Simulation summary

orthorhombic AsCeRh in Pnma; r²SCAN+rVV10; volume: 19.9 Å³/atom [experiment: volume = 19.92 Å³/atom (diffraction)]
cubic GeLa$_{3}$ in Pm$\bar{3}$m; PBE; volume: 29.4 Å³/atom